Computed values

rhombohedral BiScO$_{3}$ (R3c) | r²SCAN | ion-clamped dielectric constant: 5.44 | lowest Γ-point optical vibrational wavenumber: 76 cm^-1 | maximum phonon frequency ω$_{max}$ at Γ (with NAC): 668 cm^-1
KGaGe (P4/nmm) | r²SCAN | V/N: 26 Å3/atom
tetragonal RbCl$_{4}$ (I4$_{1}$/amd) | DFT-LDA | TD-DFT optical penetration depth δ$_{p}$ at λ = 30.4 nm: 104.8 nm | TD-DFT optical penetration depth δ$_{p}$ at λ = 58.4 nm: 8.7 nm | reflectivity at 30.4 nm (TDDFT): 0.42 % | reflectivity at 58.4 nm (TDDFT): 10.7 % | absorption length ratio L$_{abs}$(30.4 nm)/L$_{abs}$(58.4 nm): 12.0
monoclinic Sr$_{2}$GaSn (C2/m) | r²SCAN | calculated energy band gap: 0.0 eV
PbZrS3 (Pnma) | r2SCAN+rVV10 | V/N: 24 Å3/atom [observed: volume = 23.63 Å³/atom (diffraction)]
tetragonal Ra$_{3}$Au$_{2}$ (P4/mbm) | GGA-PBEsol | electron-phonon-coupling-weighted log-average phonon energy: 4.8 meV | λ × mean-squared phonon energy: 6 meV²
GeSO4 (Pnma) | HSE | ion-clamped dielectric constant: 2.63 | lowest Γ-point optical vibrational wavenumber: -55 cm^-1 | maximum phonon frequency ω$_{max}$ at Γ (with NAC): 1311 cm^-1
cristobalite SiO$_{2}$ (P4$_{1}$2$_{1}$2) | r2SCAN+rVV10 | volumetric mass density: 2.47 g/cm3 | energy relative to competing phases: 16 meV/atom | crystal binding energy relative to isolated atoms: 6.54 eV atom⁻¹ [observed: density = 2.3 g/cm³ (cristobalite, tetragonal), cohesive energy = 6.377 eV per atom (α-cristobalite, 0 K)]
tetragonal TaHgPbSb (P4/nmm) | r²SCAN | volumetric mass density: 11.87 g/cm3 | energy relative to competing phases: 124 meV/atom | crystal binding energy relative to isolated atoms: 3.42 eV atom⁻¹ | density of states at the Fermi energy: 0.62 per eV per atom
LaYAg2 (P4/mmm) | r²SCAN | volumetric mass density: 7.18 g/cm3 | energy relative to competing phases: 6 meV/atom | crystal binding energy relative to isolated atoms: 3.74 eV atom⁻¹ | density of states at the Fermi energy: 0.69 per eV per atom
tetragonal CdInGaTe$_{4}$ (I$\bar{4}$) | r2SCAN+rVV10 with independent particles and r2SCAN+rVV10's gap | electronic contribution to the relative permittivity at the independent-particle level: 9.39 | polarization-dependent absorption edge shift: 0.19 eV
monoclinic Cs$_{6}$CdC$_{48}$ (P2/m), wavelength: 633, thickness: 10 | PBEsol, from the optical spectrum | intraband plasma frequency: 3.09 eV